{"formula": "TiZrVSi6", "sg": "P2", "xc": "DFT-PBEsol", "density of states within about 0.2 eV of the Fermi level [states/eV per atom]": 0.348}
{"formula": "alpha-ZrSi", "sg": "Pnma", "case": "-0.8% biaxial strain in the (001) plane", "xc": "PET-MAD-S 1.6 (machine-learned potential)", "energy relative to the unstrained cell [meV/atom]": 2.046, "mean in-plane stress, positive in tension [GPa]": -2.353}
{"formula": "ordered Ta0.25Nb0.75N", "sg": "Pmm2", "xc": "PET-MAD-S 1.6 (machine-learned potential)", "remark": "doubtful: it relaxed to a cell whose proportions differ from the given one's by over 8%", "lowest optical phonon at the zone centre (negative if imaginary) [cm⁻¹]": 85.93}
{"formula": "TiPt3SSe7", "sg": "Pm", "xc": "PBE+D3(BJ)", "density [g/cm³]": 8.345, "mean distance to the nearest neighbour [Å]": 2.474, "lattice constant a [Å]": 6.237, "lattice constant b [Å]": 3.665, "lattice constant c [Å]": 10.60, "β of the conventional cell [°]": 91.01}
{"formula": "Mn2FePd3", "sg": "Cmmm", "case": "+5.4% shear strain between [100] and [001]", "xc": "DFT (LDA)", "mean distance to the nearest neighbour [Å]": 2.555, "shortest distance from Fe to its first shell of neighbours [Å]": 2.555}
{"formula": "FeCoB2", "sg": "I-4m2", "case": "+0.5% uniaxial strain along [100]", "xc": "PET-OMat-S (machine-learned potential)", "volume [Å³/atom]": 8}
{"formula": "ScGa2PO7", "sg": "Cm", "case": "+1.5% uniaxial strain along [010], other dimensions held", "xc": "DFT (LDA)", "energy relative to the unstrained cell [meV/atom]": 1.041, "uniaxial stress, positive in tension [GPa]": 2.460}
{"formula": "Ge2Ga2Te5", "sg": "P-3m1", "case": "-1.2% biaxial strain in the (0001) plane", "xc": "r2SCAN+rVV10", "remark": "doubtful", "energy relative to the unstrained cell [meV/atom]": 2.393}
{"formula": "CuBiOTe", "sg": "P4/nmm", "case": "+1% biaxial strain in the (001) plane", "xc": "DFT-PBEsol", "calculated band gap [eV]": 0.0, "expt.": "unstrained CuBiOTe (P4/nmm): band gap 0.4 eV (optical measurement)"}
{"formula": "Ga2InNSb2", "sg": "P3m1", "xc": "PET-OMat-S (machine-learned potential)", "remark": "without LO-TO splitting", "top optical phonon [cm-1]": 498}
{"formula": "Fe2PtNi", "sg": "Cmmm", "case": "-3% biaxial strain in the (010) plane", "xc": "EAM (force field)", "volume [Å³/atom]": 12}
{"formula": "Al5PAs4", "sg": "I-4", "case": "-4.5% biaxial strain in the (001) plane, other dimensions held", "xc": "DFT-PBE", "remark": "without LO-TO splitting", "top optical phonon [cm-1]": 454}
{"formula": "LiScN2Br2", "sg": "P21/c", "xc": "PET-MAD-S 1.6 (machine-learned potential)", "volume [Å³/atom]": 24}
{"formula": "CuCo2Ni", "sg": "R-3m", "xc": "DFT-PBE", "energy of formation [eV/atom]": 0.1}
{"formula": "ordered Mg0.75Zn0.25O", "sg": "Cmmm", "xc": "DFT-PBE", "bulk modulus [GPa]": 155}
{"formula": "Zn2SSe", "sg": "P3m1", "xc": "PW91", "hole mass (harmonic mean over directions) [m_e]": 0.345}